DFT results

lacunar spinel GaV₄S₈ (#216) | HSE06+D3 | calculated smallest direct band-gap energy Eg,dir 1.26 eV [experiment: band gap 0.26 eV (cubic lacunar spinel, single crystal, 300 K, infrared reflectivity)]
La4FeSb2S10 (Pbcm) | r²SCANh | calculated smallest direct band-gap energy Eg,dir 1.61 eV
caesium triborate (CsB₃O₅) (#19), using the r²SCAN-relaxed structure | DD-r²SCANH with spin-orbit coupling | calculated smallest direct band-gap energy Eg,dir 9.72 eV [experiment: optical gap 7.42 eV (absorption edge)]
stibnite diantimony trisulfide (#62), r2SCAN+rVV10 optimized structure | G₀W₀@r²SCAN | calculated smallest direct band-gap energy Eg,dir 2.05 eV [experiment: smallest direct gap 1.72 eV (single crystal, direct, optical absorption)]
barium diazide (Ba(N₃)₂) (#11) | HSE06 hybrid DFT | calculated smallest direct band-gap energy Eg,dir 5.12 eV
Zn₂MoO₄(TeO₃) (#4), using the r²SCAN-relaxed structure | HSE06 with spin-orbit coupling | calculated smallest direct band-gap energy Eg,dir 4.79 eV
aragonite CaCO3 (Pnma) | BLYP | calculated smallest direct band-gap energy Eg,dir 4.25 eV
LiAlSi2O6 (C2/c) | HSE06 hybrid DFT | calculated smallest direct band-gap energy Eg,dir 7.64 eV
La₃CuGeSe₇ (#173) | HSE06+D3 | calculated smallest direct band-gap energy Eg,dir 2.20 eV [experiment: band gap 2.0 eV (hexagonal, approximate value)]
rocksalt rubidium bromide | DFT-LDA | calculated smallest direct band-gap energy Eg,dir 4.16 eV [experiment: band gap 7.2 eV (rock salt, mostly low-temperature values)]
lanthanum calcium oxoborate (Ca₄LaO(BO₃)₃) (#8) | B3LYP | calculated smallest direct band-gap energy Eg,dir 6.27 eV
HgIn₂Te₄ (#121), r2SCAN+rVV10 optimized structure | HISS | calculated smallest direct band-gap energy Eg,dir 1.45 eV [experiment: band gap 0.9 eV (defect stannite, single crystal, 300 K, direct, E perpendicular to c, electroreflectance)]
Rb4Ge(P2Se6)2 (Pca21) | RPBE (remark: it relaxed far from the starting structure) | calculated smallest direct band-gap energy Eg,dir 1.59 eV
Cs₂HgSn₃Se₈ (#19) | PBE0 | calculated smallest direct band-gap energy Eg,dir 2.85 eV [experiment: band gap 1.96 eV (orthorhombic)]
orthorhombic PdS2 (Pbca) | r2SCAN meta-GGA | calculated smallest direct band-gap energy Eg,dir 1.20 eV
Ga₄SnSe₇ (#7), r2SCAN+rVV10 optimized structure | CAM-B3LYP | calculated smallest direct band-gap energy Eg,dir 5.26 eV [experiment: band gap 2.55 eV (monoclinic, single crystal)]